HSE06 run on PdAuCu3 in C2/c, +3% shear strain between [010] and [100] finished: calculated band gap = 0.00 eV
LDA run on TiRh in P4/mmm finished: calculated band gap = 0.00 eV; vs measured: TiRh (phase not stated): band gap = 0 eV (a metal, no gap)
rVV10 run on Ti2VReS8 in Imm2 finished: calculated band gap = 0.00 eV
r2SCAN run on Li2Se2Sr in C2/c finished: calculated band gap = 3.24 eV
HISS run on CoPtNi2Si4 in Fmm2, I4mm order with 100% unlike pairs finished: calculated band gap = 0.00 eV
HSE06 run on S3SeSnW, 2D slab finished: calculated band gap = 0.00 eV
PBEsol run on cubic antiperovskite Ca3GeO, at 3 GPa finished: calculated band gap = 0.00 eV; vs measured: Ca3GeO (Imma): optical gap = 0.8 eV (from a Tauc plot for a direct gap, at room temperature, by diffuse reflectance, on a pressed powder)
DD-r2SCANH run on C3H3BrO2 in Cmc2_1, at 4 GPa finished: calculated band gap = 5.09 eV
DD-PBE0 run on Na2O4SbY in P2/m finished: calculated band gap = 2.61 eV
r2SCAN run on AlMgScTe4 in I-4, -0.5% uniaxial strain along [110] finished: calculated band gap = 1.63 eV
DD-r2SCANH run on B2GeMgO6 in R-3 finished: calculated band gap = 8.45 eV
PBEsol run on GaInNb2Pd4 in Pmmm finished: calculated band gap = 0.00 eV